{"formula": "bare W(110)", "case": "reaction Hf(NEtMe)4 → Hf(NEtMe)3* + NEtMe* (Hf(NEtMe)4 = tetrakis(ethylmethylamido)hafnium) at a full inhibitor layer of butanethiol (bound by BuSH → C4H9* + S* + ½ H2; 2.7 per nm²), 1.48 nm² cell", "xc": "r2SCAN+rVV10", "remark": "not checked against measurements; the inhibitors move aside, over an unknown barrier", "transition-state energy referenced to the reactants at infinite separation [eV]": 1.35, "activation barrier relative to the adsorbed state [eV]": 2.45, "increase in TS energy caused by the inhibitor, relative to the uninhibited surface, each at its best site [eV]": 4.62, "ΔEr for forming the adsorbed products from the non-interacting reactants [eV]": 0.91}
{"formula": "HNEtMe adsorbed on bare cubic TaN(100), distorted", "case": "coverage 0.65 per nm², intact", "xc": "vdW-DF2", "remark": "the same calculation in r2SCAN+rVV10 missed its lab check; the thin slab distorts; the surface is metastable, as it has a lower form", "adsorption energy E_ads (negative = exothermic) [eV]": -1.22}
{"formula": "gas-phase reaction CH2CHOH → C2H2 + H2O", "xc": "optB88-vdW//PBE0-D3(BJ)", "remark": "the same calculation in ωB97M-V missed its lab check on main-group barriers", "ΔH‡_298 (single step) [kJ mol⁻¹]": 313.2}
{"formula": "the gas-phase dissociative electron attachment e⁻ + IrH → Ir + H⁻", "xc": "ωB97M-V//ωB97X-D3(BJ)", "remark": "not checked against measurements; includes a large, rough spin-orbit shift", "0 K thermochemical threshold energy [eV]": 2.27}
{"formula": "Li₂PtGa", "sg": "F-43m", "experiment": "a = 6.069 Å (diffraction)", "xc": "r²SCAN", "unit-cell edge length a [angstrom]": 6.0133}
{"formula": "amorphous In-Ga-Zn oxide (In:Ga:Zn = 1:1:4)", "case": "Ga atom (bonded to 5 O; 3.61 Å from the defect) at interstitial H (charge -1; as H on metal; nearest metals Zn at 1.7 Å, In at 1.8 Å, Zn at 2.6 Å, Ga at 3.2 Å and Zn at 3.2 Å)", "xc": "r²SCAN", "remark": "not checked against measurements; a learned potential made the glass; usually not the lowest form at this charge; without the cell's charged background, about 0.2 eV higher per unit of positive charge; with the core hole its sign may differ", "ΔEB(Ga 1s, initial state) with respect to the pristine-film Ga average [eV]": -0.12, "Ga 1s BE shift (initial state only, same atom, defective minus pristine) [eV]": -0.02}
{"formula": "amorphous InGaZnO4 (cooled at 270 K/ps)", "case": "O atom (bonded to 3 In and 1 Zn at 1.98 to 2.35 Å), defect-free, quenched sample 2", "xc": "LAK on r2SCAN geometries", "remark": "such values missed their lab check; a learned potential made the glass", "¹⁷O QCC (C_Q) [MHz]": 2.58}
{"formula": "a-SiO₂ (4.1 OH/nm²)", "case": "band of the bend of CH bonded to two C and Hf (mixed with the C-C stretch of CH bonded to two C and Hf; the 3rd highest in wavenumber of 6 such; 2 modes per cell) at the reacting site after the step O-H* + O-Hf(C5H5)(NMe2)2* → (O)2Hf(C5H5)(NMe2)* + HNMe2 (earlier: HfCp(NMe2)3 binds at O-H and loses NMe2 as HNMe2), cell area 1.5 nm²", "xc": "GGA-PBEsol", "remark": "such values missed their lab check in r2SCAN+rVV10; one small patch, and a learned potential made the glass; the product may have lower forms", "intensity-weighted average harmonic wavenumber [cm⁻¹]": 1056}
{"formula": "interstitial fluorine in amorphous indium zinc oxide (In:Zn = 1:1)", "case": "site occupied as fluoride at defect charge -1, F bound 2.15 Å from In and 2.22 Å from Zn, electron chemical potential at the CBM, ½F₂ reference state", "xc": "r²SCAN", "remark": "a learned potential made the glass; not checked against measurements; one site in one model", "defect formation energy, q = -1 [eV]": -2.90}
{"formula": "the reaction Al(CH3)2* → Al(CH3)* + CH3* on Al/Ni-terminated NiAl(110)", "xc": "harmonic transition-state theory on optB88-vdW//rev-vdW-DF2", "remark": "the same calculation in rev-vdW-DF2 missed its lab check on barriers", "base-10 logarithm of the forward reaction rate constant in s⁻¹ at 200 °C": 6.8, "base-10 logarithm of the forward reaction rate constant in s⁻¹ at 300 °C": 7.7, "base-10 logarithm of the forward reaction rate constant in s⁻¹ at 400 °C": 8.2, "log10 kb (s⁻¹ per site, unit coverages) at 300 °C": 11.8}
{"formula": "interstitial Li in amorphous Al₂O₃", "case": "εF = Eg/2, referenced to the VBM", "xc": "r2SCAN+rVV10 on r2SCAN geometries", "remark": "not checked against measurements; a learned potential made the glass", "most stable charge state [e]": 1}
{"formula": "In-Ga-O in the amorphous phase (In:Ga at. ratio 2:1)", "case": "In atom (neighbours O at 2.12, 2.16, 2.20, 2.23 and 2.25 Å; nearest metal Ga at 3.04 Å; 2.1 Å from the defect) with the most spin in its sphere at an O vacancy (charge +1; the missing O was bonded to 1 In and 2 Ga; nearest metals Ga at 2.0 Å, In at 2.1 Å, Ga at 2.6 Å, Ga at 2.9 Å and In at 3.6 Å)", "xc": "r²SCAN", "remark": "a learned potential made the glass; the structure isn't a minimum in HSE06; it may ionize in a larger cell; this form is never the stable one in HSE06", "Ns↑ − Ns↓ in the atom's PAW sphere [electrons]": 0.069, "p-orbital spin population in the atom's PAW sphere [electrons]": 0.040, "local d spin magnetization in the PAW sphere [electrons]": 0.009}